## Mn2Ga2S5 (space group P-3m1), no spin
r²SCAN+rVV10 results
volume per atom: 17.3 A^3/atom

## AuAl (space group P213)
r2SCAN meta-GGA results
volume per atom: 16.5 A^3/atom

## LiVPb2O6 (space group R3)
r2SCAN meta-GGA results
volume per atom: 12.6 A^3/atom

## wurtzite-stannite MgCu2SiS4, biaxial ε_∥ = +1.5%, (100) plane
HSE06 hybrid DFT results
volume per atom: 19.2 A^3/atom
lab value: unstrained MgCu2SiS4 (Pmn21): volume 18.83 Å³/atom (293 K, diffraction)

## SrCaY4O8 (space group Amm2), +1.2% biaxial strain in the (001) plane
PET-OMAD-S (machine-learned potential) results
volume per atom: 14.4 A^3/atom

## TiNbRu3Al3 (space group Pmm2)
r2SCAN meta-GGA results
volume per atom: 14.8 A^3/atom

## Ca2Au4AgSn3 (space group P-4m2)
HSE06 hybrid DFT results
volume per atom: 23.7 A^3/atom

## In4GaSb2As3 (space group Cm), biaxial ε_∥ = +1%, (100) plane
r2SCAN meta-GGA results
volume per atom: 30.2 A^3/atom

## GeH4 (space group C2/c)
r²SCAN+rVV10 results
volume per atom: 12.1 A^3/atom

## Ti2BN (space group Cmcm)
DFT (PBEsol) results
volume per atom: 9.9 A^3/atom

## ordered Zn0.25Hg0.75S (space group R3m)
DFT (PBEsol) results
volume per atom: 23.9 A^3/atom

## RhAlCu2 (space group Pmm2), biaxial ε_∥ = -1%, (001) plane
HSE06 hybrid DFT results
volume per atom: 12.9 A^3/atom

## GaAl2P3 (space group Cc), ε_[100] = +2%, uniaxial
HSE06 hybrid DFT results
volume per atom: 20.6 A^3/atom

## Pb3Zn2S4Se (space group R3m)
PET-OMat-S (machine-learned potential) results
remark: doubtful: it relaxed to a cell whose proportions differ from the given one's by over 8%
volume per atom: 25.4 A^3/atom

## ordered WGe0.75Si1.25 (space group Cm), biaxial ε_∥ = +3.6%, (010) plane
LAK results
volume per atom: 15.0 A^3/atom

## Nb5Ni2 (space group I4/mmm)
DFT (PBEsol) results
volume per atom: 15.6 A^3/atom